Simulation summary

| crystal | space group | system | method | remark | result | expt. |
|---|---|---|---|---|---|---|
| molybdenum dinitride | P6₃/mmc | under uniaxial strain of +2.4% in the [11̄00] direction | r2SCAN | - | average lateral strain -0.506 % | - |
| SrCa2PbTe4 | P2/m | - | PET-MAD-S 1.6 (machine-learned potential) | - | mean atomic volume 34.3 Å³ per atom | - |
| Na3H2F | P-3m1 | - | vdW-DF-cx | - | ΔEf -1.16 eV per atom | - |
| TlScCdF6 | P312 | on the lattice of CsScCdF6 | HSE06 | - | computed lowest direct bandgap 6.434 eV | - |
| K2CuCl | Cmcm | - | PET-MAD-S 1.6 (machine-learned potential) | - | mean atomic volume 31.8 Å³ per atom | - |
| ZnCdTe₂ | Pmc2₁ | under +1.5% shear between [100] and [001] | PBEsol | doubtful | mean clamped-ion dielectric constant 8.761; directionally averaged long-wavelength refractive index 2.960 | - |
| Zn₂GeSiP₄ | I4̄2m | - | HSE06 | - | ΔEf -0.29 eV per atom | - |
| HgCdMg₂Te₄ | I4̄ | - | PBEsol+D3 | - | θD from elastic constants 148.6 K | - |
| GaIn₅P₆ | C222 | - | LDA | doubtful: it includes the strain energy of another functional's geometry | ΔEf -0.24 eV per atom | - |
| Pt₃Y₂Si | R3̄m | - | PET-OMat-S (machine-learned potential) | - | mean atomic volume 18.3 Å³ per atom | - |
| Pd₄NiCoFe₂P₄ | I4̄2m | - | rSCAN | doubtful: it includes the strain energy of another functional's geometry | ΔEf -0.52 eV per atom | - |
| hafnium trisulfide | P2₁/m | - | DD-RSH-CAM | - | computed lowest direct bandgap 2.253 eV | HfS3 (monoclinic ZrSe3-type, P21/m): smallest direct gap = 2.3 eV (nanostructure, UV-vis-NIR absorption) |
| AlYLa₂O₆ | R3̄ | - | OFR2 | - | computed lowest direct bandgap 4.424 eV | - |
| NiTa | P4/nmm | - | mBEEF | - | DOS near EF (about ±0.2 eV) 0.536 states/eV per atom; avg. Fermi velocity vF 4.598 10⁵ m/s | - |
| Sn₂InAg | P4/mmm | - | HSE06 | - | mean atomic volume 24.7 Å³ per atom | - |
| GaSi5 | P-3m1 | - | HSE12 | - | computed band gap 0.00 eV | - |